Computed values

* LiTi₅Sb₃ (space group No. 193): r2SCAN+rVV10 atomic volume 17.7 Å³ per atom
* Ca₄CeN₄ (space group No. 12): r2SCAN atomic volume 17.8 Å³ per atom
* quadruple perovskite YCu₃Fe₄O₁₂ (space group No. 204): r2SCAN atomic volume 9.7 Å³ per atom [observed: volume = 9.76 Å³/atom (300 K, diffraction)]
* chalcopyrite copper gallium sulfide (space group No. 122), treated as non-magnetic: r2SCAN atomic volume 18.6 Å³ per atom [observed: CuGaS2 (I-42d): volume = 18.72 Å³/atom (diffraction)]
* Mg2Ge2As3P (space group C2): r2SCAN atomic volume 24.0 Å³ per atom
* TbPO4 (space group P21/c): r2SCAN atomic volume 11.4 Å³ per atom [observed: TbPO4 (I41/amd): volume = 12.18 Å³/atom (diffraction)]
* Sc2Ni3 (space group Cmce): r2SCAN atomic volume 14.9 Å³ per atom
* Ba₂₄Sr₁₁VO₃₆ (space group No. 1): r2SCAN atomic volume 19.8 Å³ per atom